Relaxed structures from a DFT study of interstitial B in PbSe (Fm-3m)

They can include metastable forms and reference structures, such as a clean host or a free molecule. Learned potentials proposed many of the starting structures, and made any amorphous part.

A periodic cell (BPb27Se27, charge +3), relaxed in r2SCAN+rVV10:
55
Lattice="9.2109 0 -9.2109 0 9.2109 -9.2109 9.2109 9.2109 0" pbc="T T T"
Pb 12.252 9.219 -15.383
Se 9.203 9.199 -15.33
Se 12.587 12.649 -15.042
Se 15.061 15.03 -15.049
B 13.823 13.845 -13.803
Se 15.062 12.648 -12.565
Se 12.578 15.03 -12.561
Se 9.324 6.112 -12.298
Se 12.319 9.067 -12.3
Pb 9.218 9.208 -12.296
Pb 15.355 9.232 -12.28
Se 6.156 9.38 -12.268
Pb 6.16 12.315 -12.262
Se 9.125 12.292 -12.289
Pb 12.066 12.028 -12.075
Pb 6.385 6.414 -12.042
Se 12.307 6.114 -9.307
Se 6.134 12.294 -9.291
Pb 6.141 3.049 -9.188
Se 9.215 3.075 -9.21
Pb 9.21 6.125 -9.215
Se 3.095 9.199 -9.219
Pb 6.127 9.212 -9.207
Se 9.222 9.186 -9.201
Pb 12.268 9.193 -9.244
Se 15.352 9.205 -9.19
Pb 9.201 12.256 -9.218
Se 9.219 15.321 -9.207
Pb 12.257 15.346 -9.214
Se 6.127 6.117 -9.098
Se 12.293 12.283 -9.121
Pb 12.045 6.397 -6.378
Pb 6.348 12.034 -6.351
Se 6.224 2.95 -6.218
Pb 9.18 3.044 -6.157
Se 2.976 6.281 -6.23
Pb 9.179 9.196 -6.155
Pb 12.253 12.303 -6.17
Pb 9.211 15.351 -6.171
Pb 6.137 6.121 -6.134
Se 9.112 6.113 -6.118
Se 6.123 9.07 -6.104
Pb 15.327 9.193 -6.149
Se 12.283 9.374 -6.143
Se 9.301 12.285 -6.131
Pb 3.079 6.118 -3.076
Pb 9.205 6.151 -3.055
Se 9.234 9.203 -3.074
Pb 12.275 9.187 -3.097
Pb 9.236 12.253 -3.069
Se 2.992 2.948 -2.987
Se 6.244 6.288 -2.969
Pb 3.054 3.041 -0.034
Pb 6.16 6.153 -0.014
Pb 9.198 9.201 -0.017

A periodic cell (BPb27Se27, charge +1), relaxed in r2SCAN+rVV10 with forces of up to 0.13 eV/Å left:
55
Lattice="9.2109 0 -9.2109 0 9.2109 -9.2109 9.2109 9.2109 0" pbc="T T T"
Pb 9.97 9.824 -17.665
Se 15.351 15.343 -15.381
Pb 12.328 9.29 -15.31
Se 12.315 12.385 -15.318
Pb 12.313 15.388 -15.319
Pb 9.195 6.201 -15.243
Pb 9.227 12.354 -15.176
Se 9.037 9.229 -14.977
Se 6.065 9.185 -12.361
Se 12.204 9.224 -12.276
Se 15.328 12.264 -12.304
Pb 9.197 15.274 -12.3
Se 12.251 15.341 -12.284
Pb 15.319 15.326 -12.31
Pb 9.183 3.058 -12.183
Se 9.185 6.089 -12.241
Se 9.18 12.265 -12.201
Pb 12.287 12.295 -12.249
Pb 9.151 9.189 -12.129
Se 3.449 9.227 -9.383
Se 15.833 9.112 -9.328
Pb 6.301 9.18 -9.27
Se 9.157 15.908 -9.275
Pb 6.233 3.054 -9.239
Se 9.209 3.316 -9.206
Se 6.182 6.084 -9.24
Pb 3.183 6.199 -9.231
Se 12.326 6.198 -9.213
Pb 12.408 9.256 -9.213
Pb 3.245 12.35 -9.195
Se 6.221 12.264 -9.244
Se 12.332 12.375 -9.195
Pb 6.128 15.277 -9.229
Pb 9.289 6.215 -9.13
Pb 9.316 12.302 -9.107
Se 9.478 9.391 -8.959
Se 6.17 3.092 -6.174
Pb 6.124 6.119 -6.156
Se 3.055 6.222 -6.158
Se 6.146 9.222 -6.218
Pb 15.324 9.177 -6.186
Pb 3.09 3.111 -6.124
Se 9.209 6.198 -6.101
Se 12.267 9.267 -6.15
Pb 6.174 12.293 -6.134
Se 9.23 12.37 -6.093
Pb 9.209 9.253 -6.027
Pb 5.988 9.18 -3.224
Pb 6.1 3.031 -3.114
Pb 3.062 6.119 -3.093
Se 6.109 6.116 -3.105
Pb 12.24 9.174 -3.098
Se 3.038 3.091 -3.042
Se 9.096 9.107 -2.594
B 8.532 8.559 -0.685

A periodic cell (BPb27Se27, charge -1), relaxed in r2SCAN+rVV10 with forces of up to 0.17 eV/Å left:
55
Lattice="9.2109 0 -9.2109 0 9.2109 -9.2109 9.2109 9.2109 0" pbc="T T T"
B 12.78 11.69 -15.941
Pb 12.307 9.352 -15.449
Pb 18.34 15.348 -15.392
Pb 15.355 18.402 -15.366
Se 9.274 9.265 -15.342
Se 15.286 15.321 -15.337
Se 11.832 12.867 -14.8
Se 9.222 6.159 -12.256
Pb 12.236 6.152 -12.292
Se 6.172 9.187 -12.283
Pb 9.212 9.225 -12.332
Se 12.313 9.253 -12.304
Se 15.326 12.256 -12.263
Pb 15.278 15.317 -12.332
Se 9.184 12.299 -12.233
Se 12.287 15.406 -12.171
Pb 12.288 12.248 -11.99
Se 3.159 9.103 -9.309
Se 6.24 12.216 -9.252
Se 9.273 3.061 -9.196
Se 6.194 6.082 -9.203
Pb 9.197 6.116 -9.248
Pb 6.176 9.158 -9.249
Se 9.274 9.195 -9.207
Pb 12.29 9.199 -9.242
Se 15.415 9.155 -9.218
Pb 15.358 12.233 -9.234
Pb 9.194 12.261 -9.222
Pb 12.265 15.326 -9.228
Se 9.252 15.353 -9.178
Se 12.325 6.092 -9.119
Pb 3.107 12.104 -9.121
Se 12.349 12.26 -9.064
Pb 9.003 3.062 -6.2
Pb 6.082 6.109 -6.19
Pb 12.241 6.466 -6.218
Se 6.261 9.124 -6.157
Pb 9.188 9.237 -6.17
Se 12.364 9.404 -6.177
Pb 6 12.13 -6.227
Se 6.05 3.07 -6.119
Se 9.162 6.223 -6.122
Se 3.05 6.287 -6.071
Se 9.184 12.314 -6.133
Pb 2.952 3.209 -6.026
Pb 6.127 3.041 -3.093
Pb 9.188 6.115 -3.127
Pb 6.14 9.19 -3.11
Pb 12.267 9.215 -3.086
Pb 9.192 12.278 -3.108
Se 3.056 3.081 -3.033
Se 6.151 6.126 -3.05
Se 9.222 9.221 -3.034
Pb 6.122 6.088 -0.042
Pb 9.223 9.198 -0.033

A periodic cell (BPb27Se27, charge -1, atomic moments summing to 1.1 μB), relaxed in r2SCAN+rVV10:
55
Lattice="9.2109 0 -9.2109 0 9.2109 -9.2109 9.2109 9.2109 0" pbc="T T T"
B 12.841 11.733 -15.936
Pb 12.321 9.383 -15.467
Pb 18.368 15.361 -15.385
Se 9.249 9.271 -15.33
Se 15.311 15.318 -15.346
Se 11.774 12.849 -14.815
Pb 12.241 6.145 -12.309
Se 6.17 9.176 -12.286
Pb 9.202 9.221 -12.33
Se 12.31 9.242 -12.27
Se 15.344 12.251 -12.308
Pb 15.287 15.312 -12.345
Se 9.23 6.151 -12.244
Se 9.197 12.283 -12.218
Se 12.299 15.406 -12.176
Pb 12.31 12.264 -12.004
Pb 6.157 9.153 -9.277
Se 6.248 12.231 -9.275
Pb 15.363 12.246 -9.251
Se 9.289 3.051 -9.162
Se 6.2 6.104 -9.212
Pb 9.202 6.101 -9.235
Se 3.142 9.093 -9.24
Se 9.267 9.183 -9.191
Pb 12.275 9.202 -9.241
Se 15.404 9.164 -9.214
Pb 9.217 12.263 -9.223
Pb 12.259 15.323 -9.204
Se 9.25 15.355 -9.172
Se 12.332 6.089 -9.135
Pb 3.151 12.158 -9.112
Se 12.35 12.237 -9.052
Pb 6.018 12.16 -6.264
Se 6.02 3.046 -6.152
Pb 8.951 3.067 -6.207
Pb 6.072 6.113 -6.191
Pb 12.274 6.439 -6.227
Se 6.206 9.115 -6.156
Pb 9.18 9.242 -6.174
Pb 15.329 9.204 -6.18
Se 3.049 6.203 -6.056
Se 9.171 6.227 -6.103
Se 12.316 9.37 -6.118
Se 9.191 12.329 -6.102
Pb 2.968 3.192 -6.041
Pb 6.112 3.046 -3.107
Se 6.17 6.13 -3.057
Pb 9.192 6.116 -3.125
Pb 6.12 9.191 -3.119
Pb 12.257 9.244 -3.086
Pb 9.2 12.279 -3.104
Se 3.081 3.096 -3.038
Se 9.226 9.21 -3.035
Pb 6.12 6.102 -0.048
Pb 9.202 9.195 -0.032

A periodic cell (BPb27Se27, charge -3), relaxed in r2SCAN+rVV10 with forces of up to 0.13 eV/Å left:
55
Lattice="9.2109 0 -9.2109 0 9.2109 -9.2109 9.2109 9.2109 0" pbc="T T T"
Pb 9.243 9.253 -18.407
Pb 12.393 12.408 -18.213
B 12.782 12.83 -15.885
Pb 15.114 12.396 -15.514
Pb 12.275 15.087 -15.521
Se 15.467 15.453 -15.443
Se 9.135 9.119 -15.273
Se 11.713 11.641 -14.79
Pb 15.251 9.242 -12.38
Pb 15.277 15.336 -12.416
Se 6.145 9.221 -12.287
Pb 9.171 9.225 -12.312
Se 15.318 12.311 -12.32
Pb 18.395 12.281 -12.304
Se 9.19 6.159 -12.199
Se 9.17 12.283 -12.182
Se 12.293 15.345 -12.244
Se 12.27 9.181 -12.134
Pb 12.28 12.303 -12.022
Pb 6.187 3.097 -9.277
Se 6.283 6.225 -9.282
Se 12.469 6.274 -9.298
Pb 6.143 9.25 -9.276
Se 15.47 9.273 -9.252
Se 6.311 12.382 -9.328
Pb 3.114 6.138 -9.232
Pb 9.257 6.126 -9.214
Pb 12.297 9.231 -9.184
Pb 9.259 12.299 -9.165
Se 9.34 15.407 -9.168
Se 9.313 3.104 -9.131
Se 9.289 9.214 -9.141
Se 3.153 9.256 -9.137
Se 12.393 12.331 -9.057
Se 5.993 3.082 -6.174
Pb 8.941 3.052 -6.173
Pb 6.099 6.117 -6.245
Pb 3.094 8.912 -6.247
Pb 15.266 9.216 -6.228
Pb 9.194 15.29 -6.168
Se 3.124 5.996 -6.118
Se 9.2 6.08 -6.077
Se 6.108 9.218 -6.15
Pb 9.171 9.181 -6.143
Se 9.165 12.227 -6.069
Se 12.239 9.205 -6.019
Pb 12.166 12.171 -6.026
Pb 6.055 3.088 -3.14
Pb 3.01 6.087 -3.115
Pb 9.176 6.112 -3.118
Se 6.159 6.191 -3.127
Pb 12.218 9.196 -3.1
Se 3.049 3.073 -3.014
Se 9.204 9.216 -3.002
Pb 6.206 6.199 -0.113

A periodic cell (BPb27Se27, charge -2, atomic moments summing to 0.6 μB), relaxed in r2SCAN+rVV10 with forces of up to 0.25 eV/Å left:
55
Lattice="9.2109 0 -9.2109 0 9.2109 -9.2109 9.2109 9.2109 0" pbc="T T T"
Pb 12.357 12.415 -18.266
B 12.806 12.835 -15.884
Pb 15.176 12.423 -15.478
Pb 12.299 15.134 -15.486
Se 15.483 15.443 -15.406
Se 9.13 9.126 -15.291
Se 11.735 11.668 -14.812
Pb 15.264 9.232 -12.367
Pb 15.297 15.353 -12.386
Se 6.153 9.228 -12.279
Pb 9.183 9.226 -12.322
Se 15.344 12.312 -12.304
Se 12.304 15.342 -12.265
Se 9.209 6.147 -12.219
Se 9.178 12.279 -12.188
Se 12.286 9.174 -12.134
Pb 12.28 12.305 -12.047
Pb 6.159 3.11 -9.265
Se 6.248 6.22 -9.252
Se 12.413 6.26 -9.289
Pb 6.137 9.25 -9.273
Se 6.283 12.372 -9.3
Pb 9.229 0.027 -9.212
Pb 9.231 6.146 -9.232
Se 9.275 9.223 -9.151
Pb 12.28 9.223 -9.2
Se 15.441 9.284 -9.228
Pb 9.22 12.293 -9.203
Se 9.317 15.392 -9.186
Pb 12.302 15.353 -9.243
Se 9.287 3.104 -9.148
Se 3.148 9.273 -9.114
Se 12.363 12.318 -9.074
Se 6.01 3.072 -6.157
Pb 8.957 3.063 -6.17
Pb 6.112 6.13 -6.221
Pb 3.073 8.904 -6.218
Pb 9.159 9.189 -6.159
Pb 15.28 9.212 -6.215
Pb 9.192 15.309 -6.175
Se 3.137 5.964 -6.136
Se 9.238 6.083 -6.101
Se 6.086 9.239 -6.14
Se 9.175 12.243 -6.09
Se 12.238 9.134 -6.032
Pb 12.164 12.149 -6.029
Pb 6.078 3.091 -3.111
Pb 3.022 6.096 -3.104
Pb 9.19 6.113 -3.127
Se 6.174 6.183 -3.108
Pb 12.229 9.192 -3.094
Pb 9.199 12.278 -3.115
Se 3.078 3.075 -3.017
Se 9.213 9.208 -3.015
Pb 6.177 6.181 -0.09

A periodic cell (BPb27Se27, atomic moments summing to 0.5 μB), relaxed in r2SCAN+rVV10 with forces of up to 0.11 eV/Å left:
55
Lattice="9.2109 0 -9.2109 0 9.2109 -9.2109 9.2109 9.2109 0" pbc="T T T"
B 12.827 11.7 -15.94
Se 9.291 9.266 -15.353
Pb 18.334 15.346 -15.398
Se 15.292 15.319 -15.334
Se 11.824 12.839 -14.84
Pb 12.248 6.147 -12.281
Se 9.238 6.162 -12.261
Se 6.181 9.193 -12.27
Pb 9.209 9.215 -12.331
Se 12.321 9.261 -12.313
Pb 6.138 12.266 -12.29
Se 15.356 12.256 -12.269
Pb 15.295 15.314 -12.335
Se 9.208 12.282 -12.238
Se 12.313 15.412 -12.187
Pb 12.314 12.269 -11.993
Pb 9.192 6.103 -9.253
Pb 6.147 9.165 -9.251
Pb 12.266 9.185 -9.257
Se 9.269 3.041 -9.195
Se 6.18 6.1 -9.194
Se 3.106 9.106 -9.248
Se 9.253 9.196 -9.211
Se 15.385 9.168 -9.196
Pb 3.108 12.124 -9.173
Se 6.221 12.24 -9.236
Pb 15.351 12.232 -9.236
Pb 9.181 12.265 -9.239
Se 9.244 15.349 -9.185
Pb 12.244 15.324 -9.24
Se 12.326 6.075 -9.112
Se 12.334 12.246 -9.059
Pb 8.965 3.067 -6.216
Pb 6.1 6.115 -6.177
Pb 12.254 6.472 -6.212
Pb 9.161 9.225 -6.176
Pb 15.353 9.195 -6.158
Pb 3.102 9.3 -6.248
Pb 6.07 12.144 -6.225
Se 6.029 3.062 -6.12
Se 9.18 6.222 -6.127
Se 3.053 6.299 -6.066
Se 6.212 9.131 -6.122
Se 12.33 9.408 -6.144
Se 9.205 12.311 -6.126
Pb 2.962 3.212 -6.037
Pb 3.056 0.008 -3.065
Pb 9.197 6.112 -3.135
Pb 6.142 9.181 -3.094
Se 9.237 9.229 -3.051
Pb 9.201 12.288 -3.109
Se 3.085 3.087 -3.038
Se 6.173 6.136 -3.038
Pb 6.118 6.089 -0.039
Pb 9.185 9.176 -0.049

A periodic cell (BPb27Se27, charge +2, atomic moments summing to 0.5 μB), relaxed in r2SCAN+rVV10 with forces of up to 0.11 eV/Å left:
55
Lattice="9.2109 0 -9.2109 0 9.2109 -9.2109 9.2109 9.2109 0" pbc="T T T"
Pb 9.844 9.824 -17.799
Se 15.36 15.352 -15.379
Pb 6.152 9.195 -15.32
Pb 12.369 9.23 -15.267
Se 12.288 12.307 -15.346
Pb 15.394 12.301 -15.323
Pb 12.335 15.36 -15.3
Pb 9.222 6.193 -15.218
Pb 9.24 12.375 -15.176
Se 9.133 9.236 -15.071
Se 6.068 9.191 -12.355
Pb 15.212 9.221 -12.424
Se 9.185 6.092 -12.268
Pb 3.104 9.195 -12.272
Se 12.213 9.21 -12.263
Se 15.324 12.275 -12.307
Pb 9.235 15.254 -12.327
Se 12.256 15.349 -12.275
Pb 15.341 15.332 -12.293
Pb 9.206 3.117 -12.186
Pb 9.2 9.22 -12.162
Se 9.182 12.243 -12.207
Pb 12.312 12.3 -12.243
Se 15.789 9.065 -9.368
Se 3.362 9.233 -9.287
Se 9.108 15.897 -9.316
Pb 6.235 3.115 -9.216
Se 9.219 3.37 -9.199
Se 6.155 6.089 -9.239
Pb 3.206 6.193 -9.204
Se 12.295 6.206 -9.207
Pb 6.264 9.217 -9.224
Pb 12.366 9.275 -9.165
Se 6.215 12.242 -9.241
Se 12.332 12.347 -9.2
Pb 3.248 12.373 -9.184
Pb 6.096 15.252 -9.191
Pb 9.296 6.264 -9.128
Pb 9.323 12.357 -9.101
Se 9.42 9.443 -9.006
Se 6.167 3.071 -6.18
Se 6.16 9.212 -6.211
Pb 3.122 3.103 -6.093
Pb 6.143 6.114 -6.123
Se 3.064 6.184 -6.146
Se 9.215 6.208 -6.129
Se 12.288 9.234 -6.134
Pb 9.26 9.275 -6.06
Se 9.224 12.346 -6.092
Pb 6.122 3.069 -3.093
Pb 3.092 6.115 -3.072
Se 6.114 6.132 -3.099
Se 3.031 3.07 -3.045
Se 9.054 9.065 -2.637
B 8.381 8.424 -0.832

A periodic cell (BPb27Se27, charge +3), relaxed in r2SCAN+rVV10:
55
Lattice="9.2109 0 -9.2109 0 9.2109 -9.2109 9.2109 9.2109 0" pbc="T T T"
Se 15.225 15.144 -15.507
Pb 12.183 9.226 -15.367
Pb 18.384 15.373 -15.359
Se 9.27 9.308 -15.298
Se 12.295 12.3 -15.337
Pb 15.374 15.374 -12.352
Pb 12.252 6.2 -12.284
Se 6.223 9.313 -12.264
Pb 9.267 9.276 -12.258
Se 12.36 9.27 -12.276
Pb 12.275 12.312 -12.326
Se 15.45 12.406 -12.341
Se 12.414 15.421 -12.312
Se 9.326 6.205 -12.199
Pb 15.336 9.418 -12.182
Se 9.297 12.336 -12.235
Pb 9.415 15.35 -12.102
Se 6.198 6.165 -9.376
Pb 15.349 12.226 -9.386
Pb 9.242 6.192 -9.271
Pb 6.163 9.228 -9.338
Pb 12.262 9.27 -9.264
Pb 9.2 12.301 -9.252
Pb 12.209 15.407 -9.309
Pb 9.24 0.073 -9.248
Se 12.327 6.198 -9.201
Se 3.126 9.239 -9.198
Se 15.391 9.192 -9.191
Se 9.254 9.255 -9.168
Se 6.189 12.299 -9.23
Se 12.352 12.364 -9.178
Se 9.24 3.142 -9.147
Se 9.214 15.414 -9.108
Pb 5.665 5.58 -6.638
Pb 6.053 12.223 -6.258
Se 6.165 2.8 -6.157
Pb 9.162 3.027 -6.162
Pb 12.278 6.11 -6.203
Pb 15.316 9.109 -6.22
Pb 9.347 9.405 -6.188
Pb 12.143 12.225 -6.184
Se 2.929 6.167 -6.123
Se 12.346 9.189 -6.138
Se 9.188 12.398 -6.076
Se 6.33 8.743 -5.979
Se 8.842 6.394 -5.918
B 7.169 7.154 -5.136
Se 6.394 6.407 -3.457
Pb 6.157 3.037 -3.156
Pb 3.058 0.075 -3.079
Pb 0.038 3.084 -3.055
Se 3.169 3.143 -3.08
Se 9.29 9.261 -3.029
Pb 3.03 3.079 -0.076
Pb 6.11 6.11 -0.031

A periodic cell (BPb27Se27, charge +3), relaxed in r2SCAN+rVV10:
55
Lattice="9.2109 0 -9.2109 0 9.2109 -9.2109 9.2109 9.2109 0" pbc="T T T"
Pb 15.266 15.209 -18.357
Pb 9.735 9.829 -17.907
Se 12.26 12.257 -15.372
Se 15.364 15.356 -15.386
Pb 6.17 9.211 -15.27
Pb 15.414 12.311 -15.292
Pb 12.358 15.352 -15.278
Pb 9.248 6.187 -15.201
Se 9.209 9.245 -15.164
Pb 9.265 12.394 -15.163
Pb 15.195 9.27 -12.44
Pb 9.283 15.21 -12.367
Se 9.18 6.099 -12.289
Pb 3.156 9.211 -12.258
Se 6.075 9.201 -12.348
Se 15.319 12.277 -12.311
Pb 15.353 15.338 -12.284
Se 12.249 15.354 -12.27
Pb 9.24 3.169 -12.18
Pb 9.244 9.25 -12.19
Se 12.197 9.201 -12.234
Se 9.172 12.218 -12.205
Pb 12.343 12.311 -12.226
Se 15.765 9.009 -9.414
Se 9.068 15.876 -9.353
Pb 6.242 3.164 -9.183
Se 9.241 3.4 -9.177
Se 6.131 6.094 -9.243
Pb 3.222 6.186 -9.18
Se 12.269 6.22 -9.2
Se 3.264 9.241 -9.212
Pb 6.235 9.247 -9.182
Se 6.218 12.219 -9.249
Se 12.324 12.326 -9.204
Pb 3.263 12.391 -9.161
Pb 9.304 6.303 -9.118
Pb 12.336 9.302 -9.132
Pb 9.347 12.398 -9.078
Se 9.39 9.478 -9.037
Se 6.168 3.051 -6.193
Se 9.22 6.222 -6.152
Se 6.191 9.204 -6.224
Pb 6.17 6.124 -6.083
Se 3.064 6.161 -6.148
Se 12.29 9.21 -6.134
Pb 9.297 9.301 -6.09
Se 9.218 12.326 -6.099
Pb 3.165 3.114 -6.05
Pb 3.197 9.211 -6.02
Pb 6.151 3.112 -3.064
Se 6.115 6.146 -3.097
Se 3.017 3.05 -3.043
Pb 3.133 6.124 -3.047
Se 9.003 9.006 -2.661
B 8.226 8.252 -0.985

A periodic cell (BPb64Se64, charge +2, atomic moments summing to 0.6 μB), relaxed in r2SCAN+rVV10:
129
Lattice="-12.2813 0 12.2813 0 12.2813 12.2813 -12.2813 12.2813 0" pbc="T T T"
Pb -6.104 3.081 3.094
Se -3.021 3.069 3.079
Pb -3.057 6.149 3.093
Pb -9.18 6.162 3.107
Se -6.115 6.152 3.092
Se -9.201 9.244 3.082
Pb -6.112 9.209 3.096
Pb -12.284 9.252 3.147
Pb -15.3 12.263 3.131
Se -12.304 12.257 3.355
Se -12.269 9.222 6.137
Pb -3.074 9.197 6.141
Pb -18.413 12.292 6.148
Se -15.326 12.285 6.137
Pb -9.189 3.083 6.182
Se -6.122 3.078 6.161
Pb -12.257 6.143 6.169
Pb -6.126 6.147 6.162
Se -3.05 6.146 6.158
Se -9.191 6.154 6.169
Pb -15.344 9.207 6.159
Pb -9.19 9.206 6.171
Se -6.129 9.222 6.157
Se -9.188 12.293 6.187
Pb -15.346 15.361 6.16
Se -12.264 15.361 6.19
Pb -12.258 18.426 6.168
Pb -12.254 12.302 6.3
Se -12.263 6.145 9.242
Pb -9.185 6.15 9.228
Se -6.121 6.149 9.236
Pb -15.344 6.152 9.218
Pb -18.398 9.207 9.221
Se -15.332 9.224 9.225
Pb -12.264 9.226 9.241
Se -9.218 9.228 9.24
Pb -6.135 9.197 9.209
Se -3.071 9.209 9.208
Se -18.419 12.29 9.236
Pb -15.35 12.29 9.209
Se -6.152 12.29 9.245
Se -15.33 15.34 9.232
Pb -18.4 15.366 9.221
Pb -15.353 18.415 9.21
Pb -9.17 18.417 9.248
Pb -12.285 3.141 9.272
Se -9.201 3.071 9.26
Pb -21.426 12.264 9.266
Pb -9.203 12.293 9.255
Pb -12.259 15.362 9.262
Se -9.198 15.354 9.259
Se -12.261 18.412 9.252
Se -12.276 12.287 9.357
B -0.757 11.507 11.509
Se -12.414 21.931 12.138
Se -2.59 12.16 12.152
Pb -15.292 3.138 12.277
Se -12.292 3.327 12.272
Pb -18.393 6.143 12.307
Se -15.319 6.141 12.297
Se -9.171 6.175 12.312
Pb -12.241 6.277 12.317
Se -18.422 9.223 12.298
Pb -15.317 9.225 12.296
Pb -9.179 9.242 12.312
Se -6.16 9.235 12.296
Pb -21.409 9.253 12.282
Se -12.266 9.339 12.288
Se -21.208 12.254 12.261
Pb -18.261 12.305 12.309
Se -15.207 12.287 12.28
Pb -12.223 12.319 12.333
Se -9.067 12.313 12.322
Pb -6.163 12.282 12.286
Se -18.372 15.368 12.304
Pb -15.3 15.363 12.303
Pb -9.13 15.408 12.334
Se -6.105 15.354 12.305
Pb -21.353 15.474 12.319
Se -12.241 15.464 12.321
Pb -18.391 18.428 12.307
Se -15.309 18.409 12.3
Pb -12.258 18.383 12.303
Se -9.177 18.44 12.312
Pb -15.438 21.396 12.301
Pb -23.913 12.896 12.926
Se -15.328 9.224 15.343
Se -12.256 6.173 15.388
Pb -12.255 9.237 15.38
Se -9.196 9.246 15.366
Se -18.376 12.296 15.38
Pb -15.31 12.29 15.358
Pb -9.143 12.316 15.421
Se -6.111 12.293 15.369
Se -21.456 15.375 15.393
Pb -18.379 15.386 15.397
Se -15.308 15.356 15.366
Pb -12.235 15.408 15.43
Se -9.175 15.376 15.394
Pb -21.443 18.446 15.406
Se -18.391 18.441 15.376
Pb -15.318 18.417 15.389
Se -12.256 18.442 15.385
Pb -18.41 21.513 15.393
Se -15.338 21.499 15.36
Pb -21.358 12.292 15.486
Se -12.25 12.303 15.483
Pb -24.532 15.474 15.489
Se -12.267 9.232 18.398
Pb -18.405 12.292 18.438
Se -15.32 12.287 18.406
Pb -12.282 12.277 18.385
Se -18.4 15.362 18.449
Pb -15.325 15.376 18.428
Pb -18.399 18.434 18.449
Se -15.329 18.431 18.443
Pb -21.453 21.511 18.435
Se -18.407 21.506 18.44
Se -9.197 12.295 18.456
Pb -21.453 15.384 18.468
Se -12.26 15.351 18.458
Se -21.471 18.438 18.455
Pb -15.443 12.29 21.396
Pb -24.539 21.396 21.399
Pb -18.414 15.38 21.525
Se -15.339 15.354 21.505
Se -18.401 18.434 21.518
Se -21.478 21.498 21.506
Se -12.394 12.161 21.956

A periodic cell (BPb64Se64, charge +3), relaxed in r2SCAN+rVV10:
129
Lattice="-12.2813 0 12.2813 0 12.2813 12.2813 -12.2813 12.2813 0" pbc="T T T"
Pb -6.16 6.169 0.058
Pb -9.193 9.2 0.054
Se -6.138 6.146 3.015
Se -9.216 9.222 3.013
Pb -3.076 0.005 3.076
Se -3.069 3.074 3.07
Pb -9.223 6.141 3.107
Pb -6.135 9.231 3.109
Se -12.283 12.288 3.073
Se -6.134 3.017 6.138
Pb -9.221 3.116 6.135
Pb -12.247 6.14 6.133
Pb -6.139 6.147 6.141
Se -3.011 6.149 6.137
Se -12.342 9.22 6.137
Pb -9.216 9.228 6.137
Pb -3.107 9.231 6.136
Se -15.363 12.278 6.147
Pb -12.312 12.316 6.126
Pb -6.137 12.258 6.138
Se -9.214 12.358 6.136
Pb -15.331 15.339 6.126
Se -12.268 15.371 6.149
Pb -6.165 0.06 6.165
Se -9.159 6.203 6.197
Pb -0.055 6.169 6.162
Pb -15.301 9.199 6.164
Se -6.19 9.176 6.194
Pb -9.193 15.31 6.161
Pb -9.189 0.059 9.19
Se -9.218 3.014 9.219
Pb -6.134 3.116 9.223
Se -12.342 6.146 9.215
Pb -9.214 6.145 9.216
Pb -3.104 6.142 9.223
Pb -15.295 6.17 9.193
Se -6.192 6.204 9.161
Se -15.24 9.225 9.219
Pb -12.244 9.228 9.22
Se -9.159 9.175 9.164
Pb -6.136 9.23 9.218
Se -3.008 9.223 9.219
Pb -0.052 9.199 9.194
Pb -15.301 12.339 9.21
Se -12.273 12.285 9.207
Pb -9.215 12.257 9.216
Se -18.417 12.405 9.215
Se -6.133 12.36 9.217
Pb -12.331 15.314 9.212
Se -9.215 15.255 9.218
Pb -6.161 15.311 9.193
Se -15.359 15.366 9.208
Se -12.389 18.426 9.217
Pb -18.177 9.465 9.459
Pb -9.452 18.192 9.455
Pb -6.131 6.141 12.25
Pb -9.219 9.229 12.247
Pb -12.281 0.004 12.282
Pb -15.359 3.082 12.28
Se -12.285 3.077 12.285
Pb -12.307 6.131 12.307
Se -9.213 6.146 12.346
Se -15.366 6.153 12.268
Pb -15.303 9.218 12.334
Se -12.276 9.209 12.279
Se -6.136 9.22 12.347
Se -21.486 12.278 12.269
Pb -18.426 12.339 12.334
Se -15.355 12.285 12.281
Pb -12.294 12.297 12.294
Se -9.205 12.284 12.276
Pb -6.127 12.316 12.31
Se -3.072 12.289 12.284
Pb -21.511 15.335 12.307
Pb -15.343 15.347 12.293
Pb -9.213 15.312 12.332
Se -18.426 15.363 12.278
Se -12.283 15.359 12.283
Se -6.149 15.371 12.27
Se -15.354 18.432 12.276
Pb -12.33 18.43 12.331
Pb -15.327 21.517 12.309
Se -12.271 21.49 12.273
Se -18.42 9.223 12.395
Se -9.215 18.427 12.393
Se -9.217 9.227 15.245
Se -18.414 18.425 15.243
Pb -15.332 6.132 15.332
Pb -9.191 6.17 15.299
Pb -12.332 9.219 15.305
Pb -6.164 9.199 15.304
Pb -21.511 12.316 15.325
Pb -15.342 12.299 15.341
Pb -9.212 12.338 15.301
Pb -18.425 15.314 15.305
Pb -12.294 15.346 15.343
Pb -6.127 15.339 15.332
Pb -15.305 18.43 15.305
Pb -12.309 21.517 15.328
Pb -12.281 3.08 15.358
Se -12.266 6.153 15.368
Se -15.36 9.213 15.362
Se -18.425 12.284 15.357
Se -12.28 12.286 15.356
Se -6.147 12.277 15.365
Se -21.486 15.373 15.367
Se -15.352 15.358 15.353
Se -9.207 15.366 15.36
Se -12.275 18.431 15.357
Se -15.365 21.492 15.366
Pb -9.455 9.464 18.181
Pb -18.18 18.192 18.182
Se -12.391 9.224 18.421
Se -15.356 12.284 18.426
Pb -12.334 12.339 18.424
Se -9.212 12.406 18.419
Se -18.416 15.254 18.417
Pb -15.304 15.312 18.424
Se -12.275 15.363 18.428
Se -15.24 18.427 18.416
Se -21.183 18.745 18.729
Se -18.724 21.194 18.729
B -19.954 19.97 19.959
Se -18.723 18.745 21.188
Se -21.184 21.192 21.19
Pb -15.325 12.316 21.51
Se -12.267 12.277 21.487
Pb -12.307 15.335 21.511
Se -15.367 15.374 21.487
